DFT results

Crystal & Symmetry & System & experimental value & Theory & Remark & Result \\
\hline
triclinic Li1 S8 & P-1 & 3 GPa & - & LDA & - & density of electronic states g(E) within roughly 0.2 eV on either side of the Fermi level 0.222 states/eV per atom \\
trigonal As3 Ga2 In4 Sb3 & P3m1 & - & - & AM05 & - & mean atomic volume 29.7 Å³ per atom \\
rhombohedral Be1 Mg3 S1 Te3 & R3m & - & - & mBJ & - & hole effective mass (harmonic mean over directions) 0.694 m_e \\
tetragonal Br1 K2 O1 Rb1 & P4/mmm & - & - & MACE-MPA-0 (machine-learned potential) & without LO-TO splitting & highest optical phonon frequency at Γ 223 1/cm \\
tetragonal Fe4 W1 & I4/mmm & - & - & HISS & doubtful: it relaxed to a cell whose proportions differ from the given one's by over 8% & density of electronic states g(E) within roughly 0.2 eV on either side of the Fermi level 0.327 states/eV per atom; near-E$_F$ spin polarization 2.79 %; maximum atom-resolved spin moment 3.179 μ_B \\
anti-CdCl2-type Y$_2$C & - & applied [11-20]–[1-100] shear of +1.5% & unstrained Y2C (R-3m): band gap = 0 eV (metallic, no gap) & HSE06 & - & theoretical bandgap energy 0.00 eV \\
tetragonal In1 Na1 S2 & I-42d & - & - & r²SCAN & - & density 3.163 g cm⁻³; average nearest-neighbor distance ⟨d$_{NN}$⟩ 2.546 angstrom; length of lattice vector a 6.473 angstrom; c-axis lattice parameter 10.12 angstrom; average distance from the Na site to its 4 nearest neighbors 2.774 angstrom \\
monoclinic Hf1 Na2 S3 Se1 Zn1 & Cm & - & - & PBEsol & doubtful & hole effective mass (harmonic mean over directions) 1.300 m_e \\
Zn6SeTe5 & P3m1 & - & - & PET-OMat-S (machine-learned potential) & - & shear modulus (VRH average) 21.36 GPa; E$_{Hill}$ 55.19 GPa; C$_{11}$ 75.40 GPa; C$_{12}$ 34.69 GPa; C$_{13}$ 22.58 GPa; C$_{33}$ 87.45 GPa \\
hexagonal Al1 N2 Si1 Zr4 & P-6m2 & - & - & HSE06 & - & theoretical bandgap energy 0.00 eV \\
full-Heusler FeCo$_2$Sn & - & - & - & HSE06 & - & bulk modulus B 155 GPa \\
orthorhombic C3 Ta2 Zr1 & Immm & - & - & HSE06 & - & density of electronic states g(E) within roughly 0.2 eV on either side of the Fermi level 0.244 states/eV per atom \\
VMoIrAu & Pmmm & on the lattice of VMoIrRh & - & HSE06 & - & theoretical bandgap energy 0.00 eV \\
tetragonal Cu1 Hf1 Sc4 & P4/mmm & - & - & HSE06 & - & density of electronic states g(E) within roughly 0.2 eV on either side of the Fermi level 0.737 states/eV per atom \\
monoclinic In2 O7 Ti2 & C2/m & - & - & SevenNet-0 (machine-learned potential) & - & formation energy per atom -2.42 eV/atom \\
monoclinic Nb1 P2 & C2/m & +1% biaxial strain parallel to (001), zero out-of-plane strain & - & PBEsol & - & wavenumber of the lowest-lying optical phonon at the Brillouin zone centre (negative if imaginary) 162.6 1/cm \\
tetragonal Br1 Cl5 Mn1 Tl2 & I4mm & - & - & r2SCAN0 & - & mean atomic volume 26.8 Å³ per atom \\
monoclinic Al2 Cs2 P2 S1 & C2/m & - & - & PBEsol+D3(BJ) & - & mean atomic volume 25.9 Å³ per atom \\
trigonal As2 Ba1 S8 Ti1 & P-3 & - & - & HSE06 & - & theoretical bandgap energy 1.37 eV \\
tetragonal Ag4 Pd5 & I4/mmm & - & - & optB88-vdW & - & theoretical bandgap energy 0.00 eV \\
ZnAl$_2$O$_4$ spinel & - & -2.25% [110] uniaxial strain & unstrained ZnAl2O4 (Fd-3m): volume = 9.46 Å³/atom (diffraction) & r²SCAN & - & mean atomic volume 9.3 Å³ per atom \\
LiK2AgO2 & I4/mmm & - & - & r²SCAN & - & m$_e$* 1.11 m_e \\
TiTeSe2S2 & P-1 & - & - & HSE06+D3(BJ) & - & theoretical minimum direct band gap 0.246 eV \\
A15 Mo$_3$Ir & - & -1% [111] uniaxial strain & - & PBEsol & - & density of electronic states g(E) within roughly 0.2 eV on either side of the Fermi level 1.104 states/eV per atom; strain energy 1.272 meV per atom; applied uniaxial stress (σ > 0 for tension) -2.684 GPa \\
ordered Mg0.5Cd0.5PbN2 & I-4, tetragonal & - & - & HSEsol+SOC & - & theoretical minimum direct band gap 0.169 eV \\
cubic Be3 Hg1 Te4 & P-43m & +3% biaxial strain parallel to (110), zero out-of-plane strain & - & PBEsol & - & strain energy 17.27 meV per atom; average in-plane normal stress (+ tensile, − compressive) 3.481 GPa \\
orthorhombic Ba1 Cd1 La2 O5 & Immm & - & - & r2SCAN+D3(BJ)-ATM & - & hole effective mass (harmonic mean over directions) 1.059 m_e \\
LiLa2NbO6 & P21/c & +1% biaxial strain in the (001) plane, other dimensions held & - & r²SCAN & - & strain energy 1.827 meV per atom; average in-plane normal stress (+ tensile, − compressive) 2.224 GPa \\
Sc2HfZnN & P4/mmm & - & - & LDA & doubtful: it includes the strain energy of another functional's geometry & formation energy per atom -1.09 eV/atom \\
trigonal ordered W$_{0.75}$Mo$_{0.25}$S$_{0.75}$Se$_{1.25}$ & P3m1 & 1.5 GPa & - & GFN1-xTB (tight binding) & without LO-TO splitting & highest optical phonon frequency at Γ 422 1/cm \\
SrMnAs & P4/nmm & - & - & LDA & not the ground state & density of electronic states g(E) within roughly 0.2 eV on either side of the Fermi level 0.706 states/eV per atom; near-E$_F$ spin polarization -36.20 %; maximum atom-resolved spin moment 1.900 μ_B \\
cubic Co4 Fe1 Ru3 & Im-3m & - & - & r²SCAN & - & formation energy per atom 0.06 eV/atom \\